First-principles data

Q: What does SevenNet-0 (machine-learned potential) give for cubic Sr2TiPbO6 (space group Fm-3m)?
A: The mean atomic volume is 13.8 Å^3/atom.

Q: What does PBE give for rhombohedral NdLa (space group R-3m) (+0.75% biaxial strain parallel to (0001))?
A: The mean atomic volume is 35.9 Å^3/atom.

Q: What does CHGNet 0.3.0+D3(BJ) (machine-learned potential) give for rhombohedral phosphorus triiodide (space group R-3)?
A: The mean atomic volume is 37.7 Å^3/atom.

Q: What does SevenNet-0 (machine-learned potential) give for NbRuCoAl (space group P4mm) (+1% uniaxial strain along [001]) (remark: doubtful: it relaxed to a cell whose proportions differ from the given one's by over 8%)?
A: The mean atomic volume is 13.9 Å^3/atom.

Task: estimate the CHGNet 0.3.0 (machine-learned potential) result for cubic LiV2O4 (space group Fd-3m) (+1.5% biaxial strain parallel to (001)).
Answer: mean atomic volume 10.8 Å^3/atom
Experimentally, unstrained LiV2O4 (Fd-3m) has a volume of 10.00 Å³/atom (295 K, diffraction).

Task: estimate the LDA result for trigonal BAl5N5P (space group P3m1).
Answer: mean atomic volume 10.6 Å^3/atom

Q: What does PBE give for cubic SnOS (space group P213) (ε_[110] = +2%, uniaxial)?
A: The mean atomic volume is 16.4 Å^3/atom.

Task: estimate the PET-MAD-S 1.6 (machine-learned potential) result for NbAlB4 (space group Pmmm) (+1.2% biaxial strain in the (100) plane).
Answer: mean atomic volume 9.1 Å^3/atom

Task: estimate the PBEsol result for cubic PdCd3 (space group Pm-3m).
Answer: mean atomic volume 18.1 Å^3/atom

Task: estimate the MACE-MPA-0 (machine-learned potential) result for AlFeO3 (space group R3c) (remark: not the ground state).
Answer: mean atomic volume 9.7 Å^3/atom
Measurements on AlFeO3 (Pna21) find a volume of 9.85 Å³/atom (298 K, diffraction).

Q: What does PBEsol give for cubic Cs2LiSbCl6 (space group Fm-3m) (at a pressure of 4 GPa)?
A: The mean atomic volume is 24.9 Å^3/atom.

Task: estimate the PBE+D3 result for zinc-blende AlP (space group F-43m).
Answer: mean atomic volume 20.5 Å^3/atom